Simulation summary

Q: What does DFT (r2SCAN) give for Zn<sub>4</sub>Cu<sub>2</sub>Mg [I4/mmm, tetragonal]?
A: The a is 6.363 angstrom, the c-axis length is 4.909 angstrom, the theoretical density is 6.900 g cm⁻³ and the average nearest-neighbor distance is 2.515 angstrom.

Task: estimate the hybrid DFT (HSE06) result for Zn<sub>4</sub>BeSe<sub>4</sub>Te [Cm, monoclinic].
Answer: calculated electronic band gap 2.26 eV

Task: estimate the HSE12s+SOC result for wolframite-type TaScO<sub>4</sub> (under uniaxial strain of -1% in the [010] direction).
Answer: calculated electronic band gap 6.21 eV

Q: What does DFT (PBEsol) give for GaCd<sub>2</sub>LiTe<sub>4</sub> [I-42m, tetragonal]?
A: The conduction-band effective mass is 0.12 m_e.

Q: What does DFT-LDA give for GaScAg<sub>2</sub>SSe<sub>3</sub> [P1, triclinic] (remark: doubtful: it includes the strain energy of another functional's geometry)?
A: The mixing enthalpy with respect to C2 Ag<sub>2</sub>Ga<sub>2</sub>SSe<sub>3</sub> and C2 Ag<sub>2</sub>Sc<sub>2</sub>SSe<sub>3</sub> is 7.566 meV per atom.

Q: What does r²SCAN+rVV10 give for InCaSCl [R3m, rhombohedral]?
A: The volume per atom is 27.7 Å3/atom.

Q: What does PET-OMAD-S (machine-learned potential) give for ordered Mg<sub>0.5</sub>Hg<sub>0.5</sub>S [Pmn2<sub>1</sub>, orthorhombic]?
A: The Debye characteristic temperature from elastic data is 208.0 K.

Task: estimate the PET-OMat-S (machine-learned potential) result for ordered Ta<sub>0.6</sub>Nb<sub>0.4</sub> [I4/mmm, tetragonal].
Answer: heat of formation 0.00 eV atom⁻¹

Q: What does HSE12s give for Al<sub>4</sub>NAs<sub>2</sub>P [R3m, rhombohedral]?
A: The transverse wave speed c<sub>T</sub> in a polycrystalline solid is 2.941 km s⁻¹ and the Debye characteristic temperature from elastic data is 370.7 K.

Task: estimate the hybrid DFT (HSE06) result for Mg<sub>5</sub>CaAs<sub>4</sub> [P-3m1, trigonal] (-4.5% biaxial strain parallel to (10-10)) (remark: without LO-TO splitting).
Answer: highest phonon wavenumber at q = 0 (without LO–TO splitting) 310 cm^-1

Task: estimate the DFT (PBEsol) result for PdSe<sub>5</sub> [P2/m, monoclinic].
Answer: transverse wave speed c<sub>T</sub> in a polycrystalline solid 1.940 km s⁻¹ and Debye characteristic temperature from elastic data 234.2 K

Task: estimate the DFT (PBEsol) result for PbSnSi [Imm2, orthorhombic] (cell parameters taken from SnGeSi).
Answer: average DOS within approximately ±0.2 eV of the Fermi level 0.194 states/eV per atom

Q: What does r²SCAN+SOC give for PbSn<sub>2</sub>Si [I-42d, tetragonal]?
A: The average DOS within approximately ±0.2 eV of the Fermi level is 0.054 states/eV per atom.

Q: What does optPBE-vdW give for TiP-type ZrAs [P6<sub>3</sub>/mmc, hexagonal] (P = 10 GPa)?
A: The volume per atom is 19.4 Å3/atom.
Experimentally, ZrAs (P63/mmc) at ambient pressure has a volume of 20.16 Å³/atom (diffraction).

Q: What does rVV10 give for Fe4Pt5 [I4/mmm] (remark: doubtful: it includes the strain energy of another functional's geometry)?
A: The heat of formation is -0.07 eV atom⁻¹.

Q: What does DFT (PBEsol) give for NbAlO<sub>4</sub> [Pnc2, orthorhombic]?
A: The heat of formation is -2.86 eV atom⁻¹.